## Zr$_{2}$Se$_{3}$S (Cm), 2D slab, 2 layers
revTPSS results
remark: doubtful
ionization energy: 5.73 eV

## 3R-MoS$_{2}$, 2D slab, 5 layers
DFT (LDA) results
remark: doubtful
ionization energy: 5.53 eV
measured: MoS2 (2H monolayer, P63/mmc): ionisation energy = 6.02 eV (monolayer, UPS)

## Bi$_{2}$O$_{2}$Se (I4/mmm), (101) surface plane, 11.2 Å film
DFT (PBE) results
ionization energy: 4.59 eV
measured: Bi2O2Se (I4/mmm): ionisation energy = 5.1 eV (n-type, valence band level)

## SnGe (F-43m), (110) surface, 6.6 Å film, hydrogen-capped
DFT (PBEsol) results
ionization energy: 4.65 eV

## diamond cubic Si (Fd$\bar{3}$m), (111) surface plane, 12.6 Å film, hydrogen-capped
DFT (PBE) results
ionization energy: 4.79 eV

## indium gallium aluminum phosphide (In$_{2}$Ga$_{2}$AlP$_{5}$) (Imm2), (010) surface plane, 4.0 Å film
TPSS results
ionization energy: 5.38 eV

## rock-salt RbCl (Fm-3m), (001) surface, 6.5 Å film
PBE+D3(BJ) results
ionization energy: 6.02 eV

## Li$_{2}$ClF (P4/mmm), (110) surface plane, 11.8 Å film
HSE06+D3(BJ) results
ionization energy: 8.53 eV

## alpha-NaAlO2 (R-3m), (11-20) surface, 7.2 Å film
DFT (PBEsol) results
ionization energy: 4.88 eV

## PdSeS (Pca21), (100) surface, 5.8 Å film
DFT (PBE) results
ionization energy: 5.39 eV

## silver copper chloride (AgCu$_{2}$Cl$_{3}$) (I$\bar{4}$m2), (100) surface plane, 5.7 Å film
hybrid DFT (HSE06) results
ionization energy: 6.22 eV

## gallium aluminum antimonide (GaAl$_{4}$Sb$_{5}$) (Imm2), (100) surface plane, 8.7 Å film
DFT (r2SCAN) results
ionization energy: 5.02 eV

## TiO$_{2}$(B), (001) surface plane, 12.5 Å film
DFT (PBEsol) results
ionization energy: 6.95 eV
measured: TiO2 (P42/mnm): ionisation energy = 7.57 eV (single crystal, (001) face, UPS work function plus XPS valence-band edge)

## RbTlTe (Pnma), (010) surface, 5.1 Å film
BLYP+D3(BJ) results
ionization energy: 2.24 eV

## indium gallium arsenide (InGa$_{5}$As$_{6}$) (Cm), (010) surface plane, 6.1 Å film
DFT (PBEsol) results
ionization energy: 5.07 eV

## CaMgSi (Pnma), (010) surface, 6.6 Å film
DFT (r2SCAN) results
ionization energy: 3.74 eV